epsilon-MoO3 by r²SCAN+rVV10 => V/N 12.3 Å³/atom; vs experimental value: MoO3 (Pnma): volume = 12.69 Å³/atom (diffraction)
intermetallic RuCuAl2 in Cmmm by DFT (LDA) => lowest zone-centre optic mode frequency (negative when imaginary) 63.34 cm^-1
Fe3RhN (iron rhodium nitride) in Pm-3m, (111) biaxial strain, ε = -0.8% by DFT (LDA) => cell parameter a 3.701 angstrom, mass per unit volume 9.316 g/cm³, mean NN distance 2.001 angstrom, distance from rhodium to the closest atom in its first coordination shell 2.604 angstrom, largest Rh–ligand distance in the first coordination shell 2.630 angstrom, out-of-plane strain ε_⊥ for the (111) orientation 0.654 %
Hf3Zr3O2 in C2, +2% biaxial strain in the (001) plane, other dimensions held by SevenNet-l3i5 (machine-learned potential) => strain energy 11.97 meV/atom, mean biaxial stress (tension positive) 5.042 GPa
Ba2HfPbO6 (barium hafnium lead oxide) in P4/mmm, (001) biaxial strain, ε = +3% by HSE06@PBE => computed energy band gap 1.25 eV
Li8PbO6 (lithium lead oxide) in R-3 by PET-OMat-S+D3(BJ) (machine-learned potential) => lowest zone-centre optic mode frequency (negative when imaginary) 168.1 cm^-1
Ga6P5As in Cm by DFT (PBE) => V/N 21.5 Å³/atom
MgZnO2 in P3m1, P3m1 order with 33% unlike pairs by rigid-ion Morse (force field) => V/N 11.8 Å³/atom
intermetallic AuPb4 in Ccce by DFT (PBEsol) => cell parameter a 6.902 angstrom, lattice parameter b 12.07 angstrom, c 6.775 angstrom, mass per unit volume 12.07 g/cm³, mean NN distance 2.936 angstrom, distance from lead to the closest atom in its first coordination shell 2.936 angstrom
Al4Ga3Sb5As2 in R3m by PET-OMat-S (machine-learned potential) (remark: without LO-TO splitting) => highest phonon wavenumber at q = 0 (without LO–TO splitting) 324 cm^-1
Pb4TeSe3 in Pm-3m, -1.2% uniaxial strain along [111] by GFN1-xTB (tight binding) => strain energy 0.589 meV/atom, uniaxial stress σ (positive in tension) -0.563 GPa
RbGaCuAs2 in P-4m2, at 8 GPa by WC (remark: doubtful) => density of electronic states g(E) within roughly 0.2 eV on either side of the Fermi level 0.195 states/eV per atom
ZrTi3VN5 (zirconium titanium vanadium nitride) in I4mm by DFT (r2SCAN) => magnetization M 0.17 Bohr magnetons per atom
ordered Ge0.5Sn1.5SiN4 in C2, (001) biaxial strain, ε = -0.75% by SevenNet-l3i5 (machine-learned potential) => strain energy 1.276 meV/atom, mean biaxial stress (tension positive) -2.154 GPa
AlNbC2 (aluminum niobium carbide) in P63mc, lattice parameters set to GaNbC2 values by DFT (PBE) => mean NN distance 2.032 angstrom, average distance from the Al site to its 4 nearest neighbors 2.093 angstrom
TiNb2TaO8 in Pm, +3.6% biaxial strain in the (010) plane by DFT (PBE) (remark: doubtful) => magnetization M 0.00 Bohr magnetons per atom
CsErSe4 (cesium erbium selenide) in P4/nbm, uniaxial strain ε = -1.6% along [001] by DFT (PBEsol) (remark: not the ground state) => average strain perpendicular to the loading direction 0.298 %
W2CoB2 (tungsten cobalt boride) in Immm, uniaxial strain ε = -1% along [100] by DFT (PBEsol) => cell parameter a 3.132 angstrom, lattice parameter b 4.542 angstrom, c 7.071 angstrom, mass per unit volume 14.80 g/cm³, mean NN distance 2.088 angstrom, distance from boron to the closest atom in its first coordination shell 1.877 angstrom; vs experimental value: W2CoB2 (Immm): a = 3.177 Å (quoted experimental cell, on the paper's own axes)
Sr2TiZrO6 in P4/mmm by PET-MAD-S 1.6 (machine-learned potential) => V/N 13.1 Å³/atom
CdZrH6 (cadmium zirconium hydride) in R-3m by DFT (PBE) (remark: doubtful: it includes the strain energy of another functional's geometry) => E_f 0.10 eV/atom
α-quartz GeO2 in P3221, +2% biaxial strain in the (10-10) plane by PET-OMat-S (machine-learned potential) => strain energy 3.198 meV/atom, mean biaxial stress (tension positive) 1.740 GPa
AlN (aluminum nitride) by DFT (PBEsol) => m_e* 0.29 m_0
rock-salt MgS in Fm-3m, at 2.5 GPa by r²SCAN0 => computed energy band gap 5.04 eV
ordered Ge0.25Si0.75 in C2, (001) biaxial strain, ε = -1.5% by Tersoff (force field) (remark: without LO-TO splitting) => highest phonon wavenumber at q = 0 (without LO–TO splitting) 580 cm^-1; vs experimental value: Ge0.25Si0.75 (diamond-type random alloy, Fd-3m): highest zone-centre phonon = 502 cm⁻¹ (film, 300 K, Raman scattering)